formula, symmetry, system, theory, remark, result, measured
Fe4Ir, I4/m, +3% uniaxial strain along [110], SevenNet-0 (machine-learned potential), -, lowest zone-center optical phonon frequency (negative if imaginary) 112.7 cm⁻¹, -
ScBiO3, Cc, -1.5% biaxial strain in the (100) plane, GGA-PBEsol, without LO-TO splitting, maximum zone-center phonon frequency (no LO-TO splitting) 669 cm⁻¹, -
β-Ga2O3, C2/m, -, PET-OMat-S (machine-learned potential), -, atomic volume 11.0 Å³/atom, "volume = 10.44 Å³/atom (273 K, diffraction)"
Cu2HgGeTeSSe2, P1, -, GGA-PBEsol, -, average DOS within approximately ±0.2 eV of the Fermi level 0.066 states/eV per atom, -
Y2Pt2Zn, Immm, -, GGA-PBEsol, -, longitudinal sound velocity v_l (polycrystalline) 4.090 km/s; polycrystalline transverse sound velocity 1.964 km/s; Debye temperature from elastic constants 242.2 K, -
SrZn2F6, C2/m, "+2.4% biaxial strain in the (001) plane, other dimensions held", GGA-PBEsol, -, calculated band gap E_g 4.35 eV, -
CaScLi2Ga2, P-3m1, -, MACE-MPA-0 (machine-learned potential), without LO-TO splitting, maximum zone-center phonon frequency (no LO-TO splitting) 344 cm⁻¹, -
Ba3Al2Zn, P4/mmm, -, HSE, -, calculated band gap E_g 0.00 eV, -